crystal & space group & system & theory & remark & result & expt. \\
\hline
Al$_{6}$Se$_{7}$ & P2$_{1}$/m, #11 & - & GGA-PBE & - & mean first-shell distance at the Al site 2.696 Å & - \\
BaCu$_{2}$PBr & I4mm, #107 & - & PET-OMAD-S (machine-learned potential) & - & c$_{11}$ 91.05 GPa; c$_{12}$ 0.58 GPa; c$_{13}$ 8.62 GPa; c$_{33}$ 40.80 GPa; c$_{44}$ -18.77 GPa & - \\
LaBiAl$_{2}$O$_{6}$ & R32, #155 & - & GGA-PBEsol & - & hole conductivity effective mass (directional harmonic mean) 1.727 mₑ & - \\
zinc-blende CdSe & - & - & SevenNet-l3i5 (machine-learned potential) & - & volume per atom 29.9 Å3/atom & CdSe (P63mc): volume = 28.05 Å³/atom (diffraction) \\
BaZr$_{3}$ & Fm-3m, #225 & - & GGA-PBEsol & - & calculated density 6.792 g/cm3; mean nearest-neighbour (NN) spacing 3.196 Å; lattice parameter along the a axis 7.380 Å; average distance from the Zr site to its 8 nearest neighbors 3.196 Å & - \\
MgGe2ZnO4 & P3m1 & - & GGA-PBE & doubtful: it includes the strain energy of another functional's geometry & formation energy -1.33 eV atom⁻¹ & - \\
MoP & P-6m2 & -2% biaxial strain in the (10-10) plane & GGA-PBE & - & volume per atom 14.2 Å3/atom & unstrained MoP (P-6m2): volume = 14.35 Å³/atom (diffraction) \\
Co$_{2}$B & I4/mcm, #140 & lattice fixed to that of Mo$_{2}$B & GGA-PBEsol & - & N(E) within ~0.2 eV of E$_{F}$ 1.141 states/eV per atom; spin polarization near E$_{F}$ -71.13 %; maximum site-projected spin moment 1.419 μ_B & unstrained Co2B (tetragonal CuAl2-type, I4/mcm): ordered moment = 0.8 μB (for Co) \\
Sr2PbTiO6 & P4/mmm & - & GGA-PBEsol & doubtful & hole conductivity effective mass (directional harmonic mean) 0.529 mₑ & - \\
Mg$_{5}$Zn$_{2}$O$_{7}$ & C2/m, #12 & - & rigid-ion Morse (force field) & - & bulk modulus 174 GPa & - \\
TaRu$_{3}$ & Pm-3m, #221 & - & WC & - & N(E) within ~0.2 eV of E$_{F}$ 1.151 states/eV per atom; ⟨v$_{F}$⟩ 4.686 10⁵ m/s & - \\
Ti$_{6}$AlSiC$_{4}$ & P-6m2, #187 & ε_[1-100] = +2%, uniaxial & PET-OMat-S (machine-learned potential) & - & volume per atom 12.6 Å3/atom & - \\
Sb$_{2}$Te$_{3}$ & Pnma, #62 & biaxial ε$_{∥}$ = +1%, (100) plane & r²SCAN0 & - & calculated minimum direct band gap 1.533 eV & - \\
HfZrO$_{4}$ & Pmmn, #59 & biaxial ε$_{∥}$ = -1.6%, (001) plane & PET-OMat-S (machine-learned potential) & - & volume per atom 11.1 Å3/atom & - \\
gray antimony (Sb) & - & biaxial ε$_{∥}$ = -1%, (0001) plane & SCAN & doubtful & N(E) within ~0.2 eV of E$_{F}$ 0.087 states/eV per atom & - \\
GeScInTe$_{4}$ & I-4m2, #119 & - & GGA-PBE & - & calculated density 5.716 g/cm3; mean nearest-neighbour (NN) spacing 2.950 Å; lattice parameter along the a axis 5.960 Å; c-axis lattice parameter 12.15 Å; average distance from the In site to its 6 nearest neighbors 3.028 Å & - \\
In$_{2}$SeS & P-6m2, #187 & - & MACE-MPA-0+D3(BJ) (machine-learned potential) & - & formation energy -0.55 eV atom⁻¹ & - \\
YSc$_{2}$In$_{3}$N$_{6}$ & C2/m, #12 & - & revTPSS & - & electron effective mass m* 0.20 mₑ & - \\
RuNbO$_{4}$ & Cmmm, #65 & - & GGA-PBEsol & - & maximum distance from Ru to its first-shell neighbors 2.007 Å & - \\
InGaN2 & Pmc21 & +1.5% uniaxial strain along [010] & PET-MAD-S 1.6 (machine-learned potential) & - & lowest zone-center optical phonon frequency (negative if imaginary) 91.45 cm-1 & - \\
trigonal Se & P3$_{2}$21, #154 & ε_[11-20] = -0.75%, uniaxial & PBE+D3(BJ) & - & lattice parameter along the a axis 4.059 Å; c-axis lattice parameter 5.142 Å; calculated density 5.387 g/cm3; mean nearest-neighbour (NN) spacing 2.445 Å; shortest center-to-vertex distance in the Se coordination polyhedron 2.445 Å; maximum distance from Se to its first-shell neighbors 2.447 Å & unstrained Se (grey, P3121): density = 4.81 g/cm³; unstrained Se (γ, P3121): a = 4.36, c = 4.96 Å \\
Sc3InN4 & R-3m & +0.75% uniaxial strain along [1-100] & GGA-PBE & - & volume per atom 11.9 Å3/atom & - \\
Pb2HfSnO6 & R3m & - & MACE-MPA-0 (machine-learned potential) & - & formation energy -2.14 eV atom⁻¹ & - \\
CdGa$_{2}$Bi$_{2}$ & Cmmm, #65 & - & GGA-PBE & - & N(E) within ~0.2 eV of E$_{F}$ 0.479 states/eV per atom & - \\